crystal	space group	system	method	remark	result	observed
rhombohedral As1 Ga2 Sb1	#160	-	PBEsol	-	formation energy -0.19 eV per atom	-
orthorhombic Ge3 Si2 Sn1	#44	uniaxial strain ε = -3% along [010]	GW (G0W0@PBEsol)	-	calculated band gap 0.55 eV	-
monoclinic Ge1 Si2	#12	+3.6% strain along [100], no Poisson relaxation	PBE0	-	calculated band gap 1.58 eV	-
rhombohedral O3 Sr1 Ti1	#160	-	PBEsol	-	calculated smallest direct gap 2.560 eV	O3 Sr1 Ti1 (cubic perovskite): smallest direct gap = 3.75 eV (Γ-Γ)
triclinic Ni2 O4 Sc1	#2	-	PBE+U	-	formation energy -1.91 eV per atom	-
tetragonal Ag3 Br2 Cl2 Li1	#99	uniaxial strain ε = -1% along [100]	PET-OMAD-S (machine-learned potential)	-	energy relative to the unstrained cell 0.160 meV/atom; uniaxial stress, positive in tension -0.256 GPa	-
hexagonal Al1 B1 N2	#187	-	LDA	-	formation energy -0.85 eV per atom	-
orthorhombic Cl5 I1 K2 Pb1 Sn1	#47	-	PET-MAD-S 1.6+D3(BJ) (machine-learned potential)	-	formation energy -1.53 eV per atom	-
tetragonal C3 Pb1 Si2	#119	-	PBE	-	calculated band gap 1.12 eV	-
monoclinic F4 Mn1 Na1	#14	-	r2SCAN	-	calculated band gap 1.64 eV	-
monoclinic Al3 In1 O8 Zn2	#8	-	PBEsol	-	volume 11.1 Å³ per atom	-
rhombohedral C5 Si3 Ti2	#160	-	PBE	-	density 3.445 g/cm³; mean distance to the nearest neighbour 1.925 Å; lattice constant a 3.184 Å; lattice constant c 39.52 Å; mean distance from the Ti site to its 4 nearest neighbours 2.018 Å	-
Nb2 S8 Ta1 V1	-	sheet, ε_biax = +1.2% in plane	WC	-	density of states within about 0.2 eV of the Fermi level 0.560 states/eV per atom; largest spin moment on one atom 1.236 μB	-
orthorhombic In1 N4 Sc3	#65	-	PET-OMat-S (machine-learned potential)	-	energy relative to the C2/m order with 42% unlike pairs 3.489 meV/atom	-
trigonal Ca1 Ga2 H2	#164	-	r2SCAN	-	volume 14.3 Å³ per atom	-
tetragonal Hf1 Mo1 Se4	#115	-	PW91	-	magnetic moment 0.33 μB per atom	-
Ga4Al2As5Sb	Pm	-	PBEsol	-	lattice constant a 7.035 Å; lattice constant b 4.067 Å; lattice constant c 9.950 Å; density 4.838 g/cm³; mean distance to the nearest neighbour 2.464 Å; β of the conventional cell 90.08 °	-
TaWAs2Cl2	P-6m2	at 6 GPa	PBE+D3(BJ)	-	density of states within about 0.2 eV of the Fermi level 0.487 states/eV per atom	-
Mg3HgZn2O6	P3m1	-	MACE-MPA-0 (machine-learned potential)	without LO-TO splitting	highest zone-center phonon 555 cm⁻¹	-
monoclinic C2 Rh6 Sc1 Te2	#6	-	r2SCAN	-	density of states within about 0.4 eV of the Fermi level 0.500 states/eV per atom	-
orthorhombic Ge1 Hf2 O8 Si1	#47	-	PBEsol	-	electron effective mass 0.34 electron masses	-
sarcopside-type Ni3P2O8	#14	uniaxial strain ε = +2% along [010]	LAK	-	magnetic moment 0.46 μB per atom	-
monoclinic Ba1 Bi4 O12 Sr1	#10	-	PBE	-	density 6.611 g/cm³; mean distance to the nearest neighbour 2.204 Å; lattice constant a 5.652 Å; lattice constant b 9.824 Å; lattice constant c 5.668 Å; β of the conventional cell 90.05 °	-
orthorhombic Al1 Cu1 Pt1 Ru1	#47	at a pressure of 9 GPa	PBEsol	-	volume 12.7 Å³ per atom	-
Ag3Zn3Sn2	Pm	+0.5% biaxial strain in the (010) plane	r2SCAN	doubtful: the cell may not be fully relaxed	shortest distance from Sn to its first shell of neighbours 2.904 Å; longest distance from Sn to its first shell of neighbours 3.294 Å	-
tetragonal Cl1 Na1 Si1 Sr2	#99	-	r2SCAN	-	density 2.002 g/cm³; mean distance to the nearest neighbour 2.989 Å; lattice constant a 6.149 Å; lattice constant c 5.742 Å; mean distance from the Cl site to its 4 nearest neighbours 3.076 Å	-
calcite-type CdCO3	-	+4.5% equibiaxial strain in (0001)	rVV10	-	hole mass (harmonic mean over directions) 1.748 m_e; energy relative to the unstrained cell 22.13 meV/atom; mean in-plane stress, positive in tension 6.878 GPa	-
orthorhombic Cl2 Cr2 O1 Te1	#25	-	PBE	-	density of states within about 0.2 eV of the Fermi level 0.559 states/eV per atom; spin polarisation near the Fermi level 91.77 %; largest spin moment on one atom 4.030 μB	-
monoclinic Ga1 In1 O3	#8	-1.6% equibiaxial strain in (010)	PET-MAD-S 1.6 (machine-learned potential)	-	volume 11.9 Å³ per atom	unstrained Ga1 In1 O3 (P63/mmc): volume = 11.42 Å³/atom (diffraction)
W2C	P-31m	-0.75% biaxial strain in the (0001) plane	optB86b-vdW	-	density of states within about 0.2 eV of the Fermi level 0.590 states/eV per atom; energy relative to the unstrained cell 2.307 meV/atom; mean in-plane stress, positive in tension -3.862 GPa	-
trigonal Cd6 S5 Te1	#156	-1.5% equibiaxial strain in (0001)	PBEsol	-	volume 25.8 Å³ per atom	-
rhombohedral C1 Ni1 O3	#167	-	PBEsol	-	lattice constant a 4.575 Å; lattice constant c 14.48 Å; density 4.508 g/cm³; mean distance to the nearest neighbour 1.444 Å; shortest distance from Ni to its first shell of neighbours 2.046 Å; longest distance from Ni to its first shell of neighbours 2.046 Å	a = 4.598, c = 14.723 Å (calcite type, 299 K, X-ray diffraction), density = 4.39 g/cm³ (anhydrous)